First-principles data

formula, symmetry, system, functional, result, experiment
orthorhombic WMoHfN3, Imm2, pressure: 5 GPa, DFT-r2SCAN, volume per atom 11 A^3/atom, -
beta-AlPt, -, -, DFT-PBEsol, Fermi-surface average of vF 10.06 10⁵ m/s, -
tetragonal Pb4BeSSe4, I4/m, -, DFT-PBEsol, electron band mass 0.20 mₑ, -
scheelite-type VLuO4, I41/a, under biaxial strain of +0.8% in the (001) plane, r²SCAN+rVV10, calculated band-gap energy 3.0 eV, unstrained VLuO4 (I41/amd): band gap 3.79 eV (normal-incidence reflectance maximum)